{"compound": "SbO(PO4)", "space_group": "P4/n", "method": "r²SCAN+rVV10", "net magnetization [Bohr magnetons per atom]": 0.00}
{"compound": "TlIn7P8S32", "space_group": "#3", "method": "HSE06+D3", "formation enthalpy [eV per atom]": -0.44}
{"compound": "(001)-oriented Cs3Ta6Sn2Sb4 surface", "space_group": "#12", "method": "r²SCAN+rVV10", "work function [eV]": 2.15}
{"compound": "HfPd2", "space_group": "I4/mmm", "system": "(001) surface", "method": "r2SCAN", "surface formation energy [J m⁻²]": 1.70}
{"compound": "LuIr3Sn2", "space_group": "#183", "method": "r2SCAN", "remark": "with spin-orbit coupling", "E_compound − E_competing phases [meV/atom]": 147}
{"compound": "CePa3C4", "space_group": "#123", "method": "r²SCAN+rVV10", "net magnetization [Bohr magnetons per atom]": 0.00}
{"compound": "Ba2LaReO6", "space_group": "P-1", "system": "(021) surface", "method": "r2SCAN", "molecular H2 adsorption energy (DFT, r2SCAN) [eV]": -0.13}
{"compound": "Be2ReO(OH)N2", "space_group": "#31", "method": "r²SCAN+rVV10", "cell volume per atom [A^3/atom]": 7.8}
{"compound": "Ba3Y2O6", "space_group": "#64", "method": "r2SCAN", "bulk elastic modulus [GPa]": 66}
{"compound": "(130)-oriented LaSc2O4 surface", "space_group": "#63", "method": "r2SCAN", "molecular CH4 adsorption energy (DFT, r2SCAN) [eV]": -0.19}
{"compound": "monocalcium aluminate", "space_group": "#59", "method": "r2SCAN", "cell volume per atom [A^3/atom]": 10.8, "experimental value": "CaAl2O4 (P21/c): volume 12.76 Å³/atom (diffraction)"}
{"compound": "zincblende beryllium sulfide", "space_group": "#216", "method": "derived from VASP (r²SCAN), and from the RPA on the lowest face (on RPBE's orbitals, with r²SCAN's relaxation)", "Griffith critical stress intensity factor from the random-phase approximation [MPa √m]": 0.52}
{"compound": "Mg8Hg2AlMoTe12", "space_group": "#1", "method": "r²SCAN+rVV10", "formation enthalpy [eV per atom]": -0.64}
{"compound": "silver(II) oxide", "space_group": "#88", "method": "r2SCAN", "electronic part of the relative permittivity at the r²SCAN level": 17.76}
{"compound": "(10-10)-oriented Na3PtAg2Sn3 surface", "space_group": "#189", "method": "PET-MAD, on structures that it relaxed and DFT didn't", "remark": "on (10−10), next to Ag, Na and Sn", "dissociative adsorption barrier of gas-phase H2 (MLIP, on MLIP-relaxed structures) [eV]": 0.60, "energy of the H2 dissociation transition state, optimised and evaluated with a machine-learned interatomic potential [eV]": 0.60}
{"compound": "Ca3SnO", "space_group": "P63/mmc", "method": "HSE06", "formation enthalpy [eV per atom]": -1.66}
{"compound": "TlAgMgHgS4", "space_group": "#82", "method": "r2SCAN", "calculated smallest direct gap [eV]": 0.69}
{"compound": "antiperovskite rubidium auride oxide", "space_group": "#221", "method": "r2SCAN", "formation enthalpy [eV per atom]": -0.75}
{"compound": "Sr2CuSiI", "space_group": "P63/mmc", "method": "r²SCAN+rVV10", "weighted surface energy of the Wulff shape [J m⁻²]": 0.69, "Wulff area fraction of the main facet family [%]": 29, "Wulff shape flatness": 1.45, "elongation ratio of the Wulff shape": 1, "sphericity (Wulff construction)": 0.93, "formation energy of a 5-nanometer particle [eV per atom]": -0.808}
{"compound": "Ca3FeScSi3O12", "space_group": "Ia-3", "method": "r²SCAN+U", "bulk elastic modulus [GPa]": 149}
{"compound": "Cs2Ni(CN)4", "space_group": "#140", "method": "r2SCAN", "D_calc [g/cm^3]": 3.07, "E_compound − E_competing phases [meV/atom]": 67, "cohesive energy of the solid [eV per atom]": 5.25}
{"compound": "La9GaSe11", "space_group": "#5", "method": "r²SCAN+rVV10", "net magnetization [Bohr magnetons per atom]": 0.00}
{"compound": "Cd31NbTe24Se8", "space_group": "#35", "method": "r²SCAN+rVV10", "formation enthalpy [eV per atom]": -0.53}
{"compound": "Y3Pd", "space_group": "#62", "method": "r2SCAN", "D_calc [g/cm^3]": 5.48, "E_compound − E_competing phases [meV/atom]": -12, "cohesive energy of the solid [eV per atom]": 4.60, "Fermi-level density of states [per eV per atom]": 0.92}